Calculated properties

We ran r2SCAN+U on FeSbO4 (I41/a) and found that its maximum magnetic moment on an individual atom is 4.03 Bohr magnetons, its net magnetization is 0.00 T and its energy advantage of parallel spin alignment over the best alternative arrangement is -76 meV per magnetic atom.

We ran DFT-HSE06 on silver tetrachlorogallate (AgGaCl$_4$) (P$\bar{1}$) and found that its calculated bandgap energy is 4.50 eV.

We ran r2SCAN+U on MnB$_2$O$_4$ (P2$_1$) and found that its maximum magnetic moment on an individual atom is 4.21 Bohr magnetons, its net magnetization is 0.00 T and its energy advantage of parallel spin alignment over the best alternative arrangement is -7 meV per magnetic atom.

When SnBr2 (Pnma) is calculated with DFT-HSE06, the calculated lowest direct bandgap is 3.52 eV. As measured, it has a band gap of 3.5 eV (single crystal, 300 K, optical absorption).

We ran r2SCAN+rVV10 on PbF2 (P4/nmm) and found that its average volume per atom is 15.3 Å3/atom. As measured, PbF2 (Fm-3m) has a volume of 18.02 Å³/atom (diffraction).

We ran r2SCANh on quadruple perovskite CaCu$_3$Fe$_4$O$_{12}$ (Im$\bar{3}$) and found that its formation energy from the elements is -1.45 eV per atom.

We ran r2SCAN+rVV10 on ThGeF$_8$ (P2$_1$/m) and found that its magnetization M is 0.00 μB/atom.

We ran r2SCAN+U on NaMnF$_4$ (P2$_1$/c) and found that its crystallographic density D$_x$ is 3.32 g cm⁻³ and its energy relative to the most stable decomposition products is -26 meV per atom.

We ran DFT-r2SCAN on Co$_2$HfGe (Fm$\bar{3}$m) and found that its formation energy from the elements is -0.43 eV per atom.

When CPNCl$_2$ (P2$_1$/m) is calculated with r2SCAN+D4, the crystallographic density D$_x$ is 1.77 g cm⁻³ and the energy relative to the most stable decomposition products is 486 meV per atom.

When Cu$_2$MnFeS$_4$ (P$\bar{4}$2$_1$m) is calculated with DFT-r2SCAN, the calculated bandgap energy is 0.00 eV.

When Mg$_2$Al$_2$SbSe$_5$ (P$\bar{3}$m1) is calculated with r2SCAN+rVV10, the formation energy from the elements is -1.07 eV per atom.

We ran DFT-r2SCAN on TiOsSi (Pnma) (spin polarisation off) and found that its crystallographic density D$_x$ is 10.13 g cm⁻³, its cohesive energy per atom is 6.63 eV per atom and its D(E$_F$) is 0.086 per eV per atom.

When Mn$_4$Ni$_3$Cu$_3$Si$_2$ (P$\bar{6}$m2) is calculated with DFT-r2SCAN, the maximum magnetic moment on an individual atom is 3.92 Bohr magnetons, the net magnetization is 0.00 T, the magnitude of the spin polarisation P at the Fermi energy is 0.0 % and the energy advantage of parallel spin alignment over the best alternative arrangement is -62 meV per magnetic atom.

When SrCuScS$_3$ (Cmcm) is calculated with r2SCAN+rVV10, the energy change ΔE on losing sulfur as a solid is 1.29 eV per S atom and the mass of sulfur liberated in step 1 relative to initial sample mass is 5.5 %.

When zincblende cadmium telluride (F$\bar{4}$3m) is calculated with DFT-r2SCAN, the crystallographic density D$_x$ is 5.65 g cm⁻³, the energy relative to the most stable decomposition products is -333 meV per atom and the cohesive energy per atom is 2.24 eV per atom. When CdTe (F-43m) is measured, the density is 5.86 g/cm³ (300 K) and the cohesive energy is 99 kcal/mol.